Re2S4Se3TeW2 (Pm), at 2 GPa | PBE+D3(BJ) | maximum first-shell bond length around rhenium 2.946 Å | volume change -3.393 %
NbO6Sn2Zr (Pmm2) | optB88-vdW | formation energy per atom -2.48 eV atom⁻¹
BN, sheet | PBEsol+D3 | E_vac − E_VBM 5.90 eV
LaO8Si2Ta (I-4m2) | DFT (PBE) (remark: doubtful) | hole effective mass (harmonic mean over directions) 1.365 m_0
rocksalt AgF, +1% (110) biaxial strain | DFT-LDA | average volume per atom 13.9 Å3/atom [measured: unstrained AgF (Fm-3m): volume 14.89 Å³/atom (diffraction)]
Br8SbV (P2) | PBE+D3(BJ) (remark: doubtful: the gap is so narrow that the bands may be inverted) | me* 1.03 m_0
Ge2Te5Y2 (P-3m1), +1.5% equibiaxial strain in (0001), other strain components zero | rVV10 | calculated energy gap 0.83 eV
PbCdTe2 (Cm) | r²SCAN+rVV10 | me* 0.86 m_0